Computed values

α-phosphorus sesquisulfide in #62; revPBE+D3; average volume per atom 21 Å³ per atom [observed: volume = 24.29 Å³/atom (diffraction)]
C15 PrPt2; r²SCANh; average volume per atom 20 Å³ per atom [observed: volume = 19.09 Å³/atom (diffraction)]
aluminum nitride; DFT-LDA; average volume per atom 10 Å³ per atom [observed: volume = 10.43 Å³/atom (diffraction)]
tetragonal silver thiogallate; HSEsol; average volume per atom 21 Å³ per atom [observed: volume = 21.30 Å³/atom (diffraction)]